Computed values

When Na3ZrF8 (Cmcm, orthorhombic) is calculated with SevenNet-l3i5+D3(BJ) (machine-learned potential), the volume is 15.6 Å3/atom. We ran MS2 on Ge7Si (Cmm2) (+1% biaxial strain in the (001) plane) and found that its calculated electronic band gap is 0.24 eV. We ran DFT-PBE on Si7Ge4Sn3 (Cm, monoclinic) ((010) in-plane biaxial strain of +3.6%) and found that its volume is 25.7 Å3/atom. We ran DFT-PBEsol on WB2 (tungsten diboride) (R-3m, rhombohedral) and found that its density of states within about 0.2 eV of the Fermi energy is 0.295 states/eV per atom, its isotropically averaged Drude plasma energy is 6.732 eV, its Drude ħω_p (ab-plane component) is 6.068 eV, its Drude ħω_p (c-axis component) is 7.895 eV, its ⟨ρλ⟩ (orientational average) is 8.161 10⁻¹⁶ Ω m² and its ρ0λ within the basal plane is 9.399 10⁻¹⁶ Ω m². When Mg2GeO4 (magnesium orthogermanate) (P-3m1, trigonal) (uniaxially strained by +1.6% along [11-20], zero transverse strain) is calculated with r2SCAN+D3(BJ), the electron effective mass m* is 0.39 m₀. When Co2Cu2Al (Imm2, orthorhombic) (uniaxially strained by -1.5% along [100], zero transverse strain) is calculated with WC, the density of states within about 0.2 eV of the Fermi energy is 0.657 states/eV per atom, the spin polarization near the Fermi level is -36.32 % and the max. atomic spin moment ms is 1.470 Bohr magnetons. We ran DFT-PBE on LiBaLuTeO6 (F-43m, cubic) and found that its volume is 12.6 Å3/atom. We ran MACE-MPA-0 (machine-learned potential) on ordered Na0.5Li0.5CuSe (P4mm, tetragonal) (uniaxially strained by +3% along [001], zero transverse strain) and found that its lowest optical phonon frequency at Γ (imaginary shown as negative) is 63.85 cm-1. We ran MACE-MPA-0 (machine-learned potential) on VTaO4 (P2_1, monoclinic) and found that its G_VRH is 80.86 GPa, its VRH-averaged elastic modulus E is 212.2 GPa, its νH is 0.312, its longitudinal wave speed cL in a polycrystal is 6.222 km s⁻¹, its transverse acoustic velocity vT in polycrystalline form is 3.251 km s⁻¹ and its Debye temperature ΘD from the average sound velocity is 491.3 K. When Ni5Ge3 (C2/c) (-3% biaxial strain in the (100) plane, other dimensions held) is calculated with DFT-PBEsol, the density of states within about 0.4 eV of the Fermi energy is 0.497 states/eV per atom, the ΔE vs. the undeformed cell is 31.62 meV per atom and the average in-plane stress (σxx + σyy)/2 (tensile > 0) is -14.77 GPa. When monoclinic indium monoselenide is calculated with PBE+D3(BJ), the volume is 25.9 Å3/atom. When ordered Sn0.125Si0.875C (P3m1, trigonal) (+2.4% equibiaxial strain in (0001), other strain components zero) is calculated with DFT-r2SCAN, the orientationally averaged effective hole mass (harmonic average) is 0.622 m₀, the ΔE vs. the undeformed cell is 21.38 meV per atom and the average in-plane stress (σxx + σyy)/2 (tensile > 0) is 12.28 GPa. We ran DFT-PBEsol on Pb6SnS7 (R-3, rhombohedral) (-3% uniaxial strain parallel to [11-20]) and found that its volume is 25.1 Å3/atom. When LaPb2TaO6 (C2/m, monoclinic) is calculated with DFT-PBEsol, the ΔHf is -2.38 eV atom⁻¹. When RbLaAsCl (R3m) is calculated with PET-OMAD-S (machine-learned potential) (remark: without LO-TO splitting), the highest Γ-point phonon frequency is 174 cm-1. We ran DFT (LDA) on In2GaP3 (P3m1, trigonal) and found that its calculated minimum direct band gap is 0.531 eV. When TlBiS2 (thallium bismuth sulfide) (R-3m, rhombohedral) is calculated with DFT (LDA), the lowest optical phonon frequency at Γ (imaginary shown as negative) is 52.07 cm-1. We ran revPBE on In2AlP2Sb (I-4m2, tetragonal) (+1.5% equibiaxial strain in (001), other strain components zero) and found that its calculated electronic band gap is 0.22 eV. We ran DFT-r2SCAN on Sn2ZnH6 (I4/mmm, tetragonal) (remark: doubtful: it includes the strain energy of another functional's geometry) and found that its ΔHf is 0.47 eV atom⁻¹. When ordered Ga0.5ScAl0.5BN3 (Cm, monoclinic) is calculated with GLLB-SC, the calculated minimum direct band gap is 4.171 eV. When AlBN2 (P3m1, trigonal) ((0001) in-plane biaxial strain of +2%) is calculated with DFT-PBEsol, the orientationally averaged effective hole mass (harmonic average) is 0.800 m₀, the ΔE vs. the undeformed cell is 10.59 meV per atom and the average in-plane stress (σxx + σyy)/2 (tensile > 0) is 10.17 GPa. We ran AM05 on LiAg7O4 (C2/m, monoclinic) and found that its calculated minimum direct band gap is 0.517 eV. When Ga2NAs (R3m, rhombohedral) is calculated with PET-OMat-S (machine-learned potential), the volume is 17.3 Å3/atom. When hexagonal sodium antimonide (P6_3/mmc, hexagonal) ((0001) in-plane biaxial strain of -1.5%) is calculated with DFT-HSE06, the calculated electronic band gap is 1.10 eV. Experiment gives Na3Sb (hexagonal, P63/mmc) a band gap of 1.1 eV (n-type photocathode). When β-quartz silica ((0001) in-plane biaxial strain of +1.5%) is calculated with MS2 (remark: doubtful), the orientationally averaged effective hole mass (harmonic average) is 2.514 m₀. When FeSb2 (Pa-3) is calculated with DFT-PBEsol, the density of states within about 0.4 eV of the Fermi energy is 1.224 states/eV per atom, the spin polarization near the Fermi level is -53.36 %, the max. atomic spin moment ms is 1.409 Bohr magnetons and the structural energy difference relative to the Pnnm form is 232.2 meV per atom. We ran HSE06@PBE on orthorhombic tin monosulfide (Pnma, orthorhombic) and found that its calculated minimum direct band gap is 1.533 eV. Measurements on it find a smallest direct gap of 1.3 eV (alpha-SnS, orthorhombic Pnma, single crystal, 300 K, spectroscopic ellipsometry). When L12 AgPt3 is calculated with PET-OMat-S (machine-learned potential), the volume is 16.0 Å3/atom. Experimentally, AgPt3 (Pm-3m) has a volume of 14.83 Å³/atom (diffraction). When Ba2TlReO6 (Fm-3m, cubic) is calculated with DFT (LDA) (remark: doubtful: the gap is so narrow that the bands may be inverted), the orientationally averaged effective hole mass (harmonic average) is 0.329 m₀. We ran DFT-PBEsol on B3AlN2P2 (P3m1, trigonal) and found that its orientationally averaged effective hole mass (harmonic average) is 0.377 m₀, its G_VRH is 121.7 GPa, its VRH-averaged elastic modulus E is 301.6 GPa, its elastic stiffness c11 is 359.5 GPa and its elastic stiffness c12 is 136.6 GPa. When KNbSe3 (R3m, rhombohedral) is calculated with DFT-PBEsol (remark: without LO-TO splitting), the highest Γ-point phonon frequency is 257 cm-1. We ran DFT-PBEsol on TiNbGe2Si2 (F222, orthorhombic) (+2% uniaxial strain parallel to [010]) and found that its largest Ge–ligand distance in the first coordination shell is 2.899 Å and its mean ε_trans is -0.187 %.